Computed values

GGA-PBE predicts that smithsonite (zinc carbonate) (R-3c) (remark: doubtful: it includes the strain energy of another functional's geometry) has an E_f of -1.4 eV atom⁻¹. Measurements on it find a formation enthalpy of -812.78 kJ/mol (298.15 K).
DFT-LDA gives rorisite (CaFCl) (P4/nmm) (ε_biax = +3% in the (001) plane, all other strains zero) an electron effective mass m* of 0.67 m0.
PET-OMAD-S (machine-learned potential) gives tetragonal MgZnTe₂ (P-4m2) (-0.5% (001) biaxial strain) an E(ε) − E(0) of 0.223 meV/atom and a mean in-plane stress σ∥ (positive = tensile) of -0.236 GPa.
WC gives fluorite-type cobalt disilicide (Fm-3m) (+1.5% [001] uniaxial strain) an electronic DOS in a window of about ±0.2 eV centered on the Fermi energy of 0.339 states/eV per atom and an average electron speed at the Fermi level of 7.513 10⁵ m/s.
non-SCC DFTB (tight binding) predicts that beta-cristobalite silicon dioxide (I-42d) (+1% [001] uniaxial strain) has an E(ε) − E(0) of 0.375 meV/atom and a σ_uniaxial (tensile > 0) of 0.870 GPa.
GGA-PBEsol predicts that monoclinic SrMg₂Sb₂ (C2/m) has a calculated energy band gap of 0.9 eV.
DFT-LDA gives HInO2 (Pmn21) a volume of 10 Å³/atom. In experiments on it, the volume is 9.80 Å³/atom (diffraction).
DFT-LDA gives magnesium aluminum oxide spinel (-4.5% (001) biaxial strain) an electron effective mass m* of 0.39 m0.